First-principles data

[DFT (r2SCAN)] FeCoSi [#62]: a = 4.859 Å, cell parameter along the b axis = 3.822 Å, lattice parameter c = 7.127 Å, calculated density = 7.170 g/cc, mean NN distance = 2.345 Å, average distance from Si to its 10 nearest neighbors = 2.452 Å [observed: a = 4.942, b = 3.776, c = 7.172 Å (powder, Guinier X-ray diffraction, on the paper's own axes)]